DFT results

As measured, PbSe (rock salt, Fm-3m) has a bulk modulus of 47.9 GPa (298 K, high-pressure neutron powder diffraction). When the lead selenide PbSe (P6_3/mmc) is calculated with GFN1-xTB (tight binding), the K0 is 93 GPa.
When the cadmium arsenide CdAs (Pbca) (+0.8% biaxial strain in the (001) plane) is calculated with HSE06@PBE, the calculated minimum direct energy gap is 0.946 eV.
When the manganese cobalt oxide Mn3Co2O5 (R-3m) is calculated with PBE, the length of lattice vector a is 3.116 Å, the c lattice constant is 36.13 Å, the density ρ is 5.946 g cm⁻³, the mean nearest-neighbor separation is 2.152 Å, the shortest Mn–neighbor distance in the first coordination shell is 2.128 Å and the distance from Mn to its farthest first-shell neighbor is 2.225 Å.
When Ti2N2Se (Cmc21) is calculated with SevenNet-l3i5+D3(BJ) (machine-learned potential), the formation enthalpy is -1.19 eV/atom.
When the tantalum niobium nitride TaNbN2 (P-6m2) is calculated with RPBE, the mean atomic volume is 11.1 A^3/atom.
We ran PBEsol on the yttrium scandium indium phosphide YSc2InP4 (I4/mmm) and found that its mean atomic volume is 20.0 A^3/atom.
We ran PBE on the hafnium tin oxide Hf2SnO6 (Immm) and found that its mean atomic volume is 11.1 A^3/atom.
When the titanium niobium molybdenum nitride TiNb2MoN4 (P3m1) (+0.5% biaxial strain in the (11-20) plane) is calculated with revPBE, the N(E) within ~0.2 eV of EF is 0.392 states/eV per atom.
We ran r2SCAN+rVV10 on a sheet of GeSe and found that its mh* (harmonic average over directions) is 0.106 m₀.
Experimentally, unstrained InGaS3 (P61) has a band gap of 2.73 eV (imaging spectroscopic ellipsometry). When the indium gallium sulfide InGaS3 (R-3) (+1.5% uniaxial strain along [0001]) is calculated with HSE06@PBE, the calculated minimum direct energy gap is 1.173 eV.
We ran r2SCAN on a sheet of SnO and found that its IP is 5.78 eV.
We ran GFN1-xTB (tight binding) on Ga3PAs2 (P3m1) (-1.5% biaxial strain in the (0001) plane) and found that its lowest zone-centre optic mode frequency (negative when imaginary) is 45.93 cm-1.
We ran PBEsol on Ni5PdGeSi5 (Pmm2) and found that its N(E) within ~0.4 eV of EF is 0.284 states/eV per atom.
When ScTaO2 (Pnnm) (-0.5% biaxial strain in the (100) plane) is calculated with PBEsol, the mean atomic volume is 10.6 A^3/atom.
We ran MACE-MPA-0 (machine-learned potential) on the tantalum niobium phosphide TaNb3P4 (C2) and found that its lowest zone-centre optic mode frequency (negative when imaginary) is 102.8 cm-1.
We ran LDA on Ti2CS2 (I4/mmm) (on the lattice of Hf2CS2) and found that its N(E) within ~0.2 eV of EF is 0.509 states/eV per atom.
As measured, unstrained InTe (I4/mcm) has a band gap of 0.22 eV (polycrystal, optical absorption). When the indium telluride InTe (R3m) (on the lattice of InSe) is calculated with LDA, the calculated energy band gap is 0.00 eV.
We ran vdW-DF-C09 on a 2D sheet of tin zinc oxide Sn2ZnO3 (remark: doubtful: it relaxed to a cell whose proportions differ from the given one's by over 8%) and found that its conduction band minimum below the vacuum level is 2.63 eV.
We ran LDA on the Y-Sc-Pt-Ga compound YScPt2Ga10 (Pmmm) and found that its formation enthalpy is -0.59 eV/atom.
We ran PBE on Ta3Nb2VN6 (Pm) (-2% biaxial strain in the (100) plane) and found that its mean atomic volume is 10.3 A^3/atom.
When NaTaS3 (R3m) (at 2 GPa) is calculated with r2SCAN, the mean atomic volume is 22.2 A^3/atom.
When Ge3Si3N8 (C2) (-1.2% uniaxial strain along [001]) is calculated with HSE06@PBE, the calculated energy band gap is 4.68 eV.
We ran SevenNet-0 (machine-learned potential) on the zirconium niobium carbide Zr3NbC4 (R-3m) (-1% biaxial strain in the (0001) plane) and found that its mean atomic volume is 12.6 A^3/atom.
We ran rSCAN on the yttrium copper cobalt phosphide YCuCoP2 (I-4m2) (-4.5% uniaxial strain along [001], other dimensions held) and found that its calculated energy band gap is 0.00 eV.